Computed values

At the HSE06 level, a (10-10)-oriented hexagonal Hf6AgSb2 surface (No. 189) (6.7 Å film) (remark: doubtful: it includes the strain energy of another functional's geometry) shows a surface energy of 1.8 J/m².

At the PBEsol level, tetragonal In4GaAs4N (No. 87) shows a volume of 20 Å³ per atom.

At the r2SCAN level, a (010)-oriented orthorhombic MnPt2Zn8 surface (No. 71) (7.0 Å film) (remark: not the ground state) shows a calculated band gap of 0.0 eV.

At the HSE06 level, Pb substituting for Ag (site 2 of 3) in Ag4SiSe4 (Cm) (1 in 16) (remark: doubtful: it includes the strain energy of another functional's geometry) shows a substitution energy of 0.4 eV.

At the r2SCAN level, a (10-10)-oriented rhombohedral Sc4PdNi2Zn surface (No. 166) (6.5 Å film) shows a work function of 3.4 eV.

At the HSE06 level, lead on the indium site (site 2 of 4) in tetragonal In7P5As2 (No. 119) (1 in 14) shows a calculated widest gap near the Fermi level of 0.454 eV and a calculated gap between filled and empty levels of 0.000 eV.

According to PBEsol, erbium on the indium site in indium monophosphide (InP) (1 in 16) has a lattice constant a of 5.902 Å, a mean distance from the doped site to its 4 nearest neighbours of 2.674 Å and a change in volume per atom of 1.233 %.

According to LDA, SrAuAg2 (R3m) has a volume of 23 Å³ per atom.

According to HSE06, a nanosheet of monoclinic Pd2SeS3 (No. 7) (3 layers) has a calculated smallest direct gap of 1.744 eV.

According to vdW-DF2, rhombohedral CaC6 (No. 166) has a density of states within about 0.4 eV of the Fermi level of 0.202 states/eV per atom.

According to r2SCAN, a neutral molybdenum vacancy in tetragonal calcium molybdenum oxide (CaMoO4) (No. 141) (48-atom cell) has a mean outward shift of the defect site's first shell of neighbours of -0.480 Å and a largest shift of a host atom of 0.486 Å.

At the PBEsol level, the (100) surface of TiAlN (I-4m2) (6.2 Å film) shows a density of states within about 0.2 eV of the Fermi level of 0.459 states/eV per atom.

According to HSE06, P substituting for S (site 3 of 5) in a sheet of Hf2Zr2S5Te3 (1 in 15) has a density of states within about 0.4 eV of the Fermi level of 0.072 states/eV per atom.

According to r2SCAN, Fe5Ni3Ir3Ga (C2) has a calculated band gap of 0.0 eV.

According to PBEsol, the (010) surface of La3Mn2N5 (Immm) (7.5 Å film) (remark: not the ground state) has a density of states within about 0.2 eV of the Fermi level of 0.350 states/eV per atom and a spin polarisation near the Fermi level of 23.88 %.

At the SevenNet-l3i5+D3(BJ) (machine-learned potential) level, rhombohedral RbNa2Au3Bi2 (No. 166) shows a shear modulus (Hill average) of 11.82 GPa, a Young's modulus (Hill average) of 31.39 GPa, an elastic constant C11 of 55.30 GPa, an elastic constant C12 of 37.12 GPa, an elastic constant C13 of 21.80 GPa and an elastic constant C33 of 28.85 GPa.

According to PBEsol, Mg2Cd3SeTe4 (R3m) (remark: without LO-TO splitting) has a highest zone-center phonon of 298 cm⁻¹.

At the r2SCAN level, a (100)-oriented monoclinic FePdNi4 surface (No. 12) (11.3 Å film) shows a work function of 4.4 eV.

At the r²SCAN+rVV10 level, Ta substituting for Zr in Zr2WTiTe8 (P-1) (1 in 6) shows a lattice constant a of 6.545 Å, a lattice constant b of 7.583 Å, a lattice constant c of 7.764 Å, a mean distance from the doped site to its 6 nearest neighbours of 2.823 Å and a change in volume per atom of -0.429 %.

According to r2SCAN, a (101)-oriented tetragonal Ti4Fe surface (No. 87) (11.0 Å film) has a density of states within about 0.2 eV of the Fermi level of 1.020 states/eV per atom.

At the PBEsol level, tetragonal GdRuSi (No. 129) shows a magnetic moment of 2.5 μB per atom. When it is measured, the saturation moment per atom is 2.133 μB (magnetization).

At the r2SCAN level, W substituting for Fe (site 2 of 4) in Fe13Ge3 (Pm-3m) (1 in 26) shows a substitution energy of 0.9 eV.

At the rev-vdW-DF2 level, orthorhombic TaNb2WS8 (No. 25) shows a density of states within about 0.4 eV of the Fermi level of 0.562 states/eV per atom.

At the mBEEF level, tetragonal Na2CdGeO4 (No. 82) (remark: doubtful: it includes the strain energy of another functional's geometry) shows a formation energy of -1.8 eV per atom.